According to PET-OMAD-S (machine-learned potential), Cd<sub>2</sub>HgTe<sub>3</sub> (P3m1) has a volume per atom of 34.4 Å³/atom.
At the vdW-DF3-opt2 level, Mg3Y3RhAgAu (P-6) shows a volume per atom of 22.0 Å³/atom.
According to PET-OMat-S (machine-learned potential), tetragonal CsO<sub>2</sub> (I4/mmm) (-1.2% isotropic strain within the (001) plane) has a volume per atom of 24.2 Å³/atom. Measurements on unstrained CsO2 (I4/mmm) find a volume of 24.55 Å³/atom (diffraction).
According to PET-OMat-S+D3(BJ) (machine-learned potential), C4H5N3Se (P-1) (at 4.5 GPa) has a volume per atom of 8.9 Å³/atom.
According to r²SCAN, La2Y3PdPt (P-1) has a volume per atom of 28.5 Å³/atom.
At the PET-MAD-S 1.6 (machine-learned potential) level, Mg2MoSe5 (Cmcm) (at 15 GPa) shows a volume per atom of 18.6 Å³/atom.
According to r2SCAN+rVV10, Nb<sub>6</sub>FeBi<sub>2</sub> (P-62m) has a volume per atom of 18.7 Å³/atom.
According to r²SCAN, TaMnRh<sub>2</sub> (P4/mmm) has a volume per atom of 14.9 Å³/atom.
According to CHGNet 0.3.0 (machine-learned potential), beta-Cr2N (P-31m) (-2.4% uniaxial strain along [0001]) has a volume per atom of 9.6 Å³/atom. Experiment gives unstrained Cr2N (P-31m) a volume of 9.97 Å³/atom (diffraction).
At the PBEsol level, Sr<sub>2</sub>SnO<sub>4</sub> (P4<sub>2</sub>/ncm) (+2.4% isotropic strain within the (001) plane) shows a volume per atom of 15.3 Å³/atom.
According to PET-OMat-S (machine-learned potential), MgCd3Zn2Se6 (Cm) (-1.5% biaxial strain in the (001) plane) has a volume per atom of 26.8 Å³/atom.
According to HSE06+D3, AsCl5 (C2/m) (at 2 GPa) has a volume per atom of 24.6 Å³/atom.